SbNbCl8 (P2, #3)
functional: PBE+D3(BJ)
average volume per atom: 28.2 Å³/atom

(11-20) Nb2C surface (P-3m1, #164), 6.3 Å film
functional: DFT-LDA
DOS within ~0.2 eV of EF: 0.860 states/eV per atom

Ru3LaSi2 (P6/mmm, #191), Ba dopant on a La site (BaLa), 1 in 6
functional: SCAN
DOS within ~0.4 eV of EF: 0.433 states/eV per atom

(001) NaCl-type BaO surface, 11.2 Å film
functional: DFT (PBE)
E_vac − E_CBM: 1.03 eV
experiment: BaO (Fm-3m): electron affinity = 0.57 eV (powder, quoted from Tsou and Hensley)

MgLi4 (C2/m, #12)
functional: DFT (PBEsol)
separation of the closest pair of atoms: 2.795 Å

Sn2HfS5Se (Cm, #8)
functional: PET-OMAD-S+D3(BJ) (machine-learned potential)
minimum optical phonon frequency ω_min at the Γ point (imaginary modes negative): 40.32 cm-1

Zr2NiP (P21/m), (010) surface, 7.3 Å film
functional: DFT (PBE)
electron work function: 3.56 eV

(100) polar orthorhombic HfO2 surface (Pca21, #29), 10.6 Å film
functional: DFT-LDA
theoretical band-gap energy: 3.93 eV
experiment: bulk HfO2 (phase not stated): band gap = 5.6 eV

Sn2SO3 (R-3m)
functional: DFT (r2SCAN)
unit-cell edge length a: 6.727 Å
c lattice constant: 15.20 Å
D_calc: 5.309 g/cm3
mean nearest-neighbour (NN) spacing: 2.178 Å
average nearest-neighbor distance around S (CN = 3): 2.531 Å

GaAlLa2O6 (R-3, #148)
functional: DFT-LDA
CBM effective mass: 1.95 m_0

HfSSe (P3m1), sheet, 5 layers
functional: PBE+D3(BJ)
E_vac − E_CBM: 5.10 eV

ZnLi7Si4 (R-3m, #166), far pair
functional: DFT (PBEsol)
remark: doubtful
defect pairing energy (negative when pairing is favourable): 0.092 eV

CdHgZn2S4 (P3m1), (11-20) surface, 9.8 Å film
functional: DFT (PBEsol)
mean nearest-neighbour (NN) spacing: 2.338 Å
slab thickness d between the centres of the outermost atoms: 8.507 Å
separation of the closest pair of atoms: 2.236 Å

Ti2CN (I41/amd), B substituting for C, 12.5% B
functional: DFT (PBE)
DOS within ~0.4 eV of EF: 0.300 states/eV per atom

ScBSO2 (Cc)
functional: MACE-MPA-0 (machine-learned potential)
remark: doubtful: the cell and its end members may not have kept one structure
formation energy referenced to the R-3c phases of ScBO3 and ScBS3: 41.68 meV/atom

MnW3Co2Ni2 (Fmm2)
functional: DFT-LDA
D_calc: 14.63 g/cm3
mean nearest-neighbour (NN) spacing: 2.471 Å
unit-cell edge length a: 5.121 Å
cell parameter along the b axis: 7.308 Å
c lattice constant: 10.21 Å
average nearest-neighbor distance around Mn (CN = 12): 2.535 Å

(010) SnGe2STe2 surface (Cm, #8), 8.4 Å film
functional: DFT (PBE)
E_vac − E_CBM: 3.94 eV

(010) MoWO5 surface (Amm2, #38), 7.5 Å film
functional: DFT (PBEsol)
specific surface energy: 0.88 J/m²

FeB-type TiSi (Pnma), (100) surface, 6.5 Å film
functional: DFT (PBEsol)
electron work function: 3.04 eV

CoNiB2 (Pmn21), (100) surface, 5.9 Å film
functional: DFT (PBEsol)
specific surface energy: 3.17 J/m²

Cd3ZnTe3Se (R3m, #160)
functional: DFT-LDA
hole effective mass (harmonic mean over directions): 0.137 m_0
G_VRH: 17.58 GPa
Young's modulus E in the Hill approximation: 47.31 GPa
maximum phonon frequency at Γ (simulation cell): 189.6 cm-1
formation energy referenced to the P-43m phases of ZnCd3Te4 and ZnCd3Se4: 11.73 meV/atom

(110) TiHf2C3 surface (I4/mmm, #139), 11.3 Å film
functional: r²SCAN+SOC
theoretical band-gap energy: 0.00 eV

TaTiSi4 (C2, #5), Sn dopant on a Ta site (SnTa), 1 in 5
functional: DFT (PBEsol)
ΔE_sub: 4.31 eV

TaW (Ama2, #40)
functional: DFT (r2SCAN)
formation energy from the elements: 0.08 eV atom⁻¹